Calculations on a (112̄0)-oriented surface of SnPbSSe [R3m] (4.3 Å thick) with DFT-LDA yield an ionization energy of 5.04 eV.

With PBE+D4, we obtain for Hg₄Te₃Se [P4̄3m] a formation energy of -0.09 eV per atom.

With GGA-PBEsol, we obtain for a (110)-oriented surface of zinc-blende HgSe (6.7 Å thick) an ionization energy of 5.38 eV. In experiments on HgSe (F-43m), the ionisation energy is 5.8 eV (photoelectric threshold).

With DFT-LDA, we obtain for a (110)-oriented surface of B2 AlNi (22.3 Å thick) a work function of 4.86 eV. Measurements on it find a work function of 4.8 eV (single crystal, (110) face).

Calculations on a (010)-oriented surface of Ge₂SiN₄ [P2₁/m] (6.1 Å thick) with MACE-MPA-0+D3(BJ) (machine-learned potential) yield a surface energy of 2.25 J/m².

With GGA-PBE, we obtain for the (10-10) surface of NiAs-type VP [P63/mmc] (10.9 Å film) a density of states within about 0.2 eV of the Fermi level of 0.929 states/eV per atom.

With GGA-PBE, we obtain for In₂PSb [R3m] a bulk modulus of 45 GPa.

With r²SCAN, we obtain for the point defect O_N (site 2 of 7) in Al₂In₃Sc₂N₇ [R3m] (O doping level: 14.3%) a lattice constant a of 3.140 Å, a lattice constant c of 56.21 Å and a change in volume per atom of 3.141 %.

Calculations on Ga substituting for Si (site 2 of 2) in alpha-Si3N4 [P31c] (1 in 12) with PET-OMat-S (machine-learned potential) yield a substitution energy of 2.98 eV.

With PET-OMAD-S (machine-learned potential), we obtain for NbSiC₂ [R3m] (remark: without LO-TO splitting) a highest zone-center phonon of 720 cm⁻¹.

With GGA-PBEsol, we obtain for a (010)-oriented surface of NiTiZrSi₃ [Amm2] (7.4 Å thick) a work function of 4.34 eV.

Calculations on a neutral Ti-on-Sn antisite (next to 6 S) in TiSnS3Se [P3m1] (36-atom cell) with r2SCAN+D3(BJ) yield a mean outward shift of the defect site's first shell of neighbours of -0.088 Å and a largest shift of a host atom of 0.130 Å.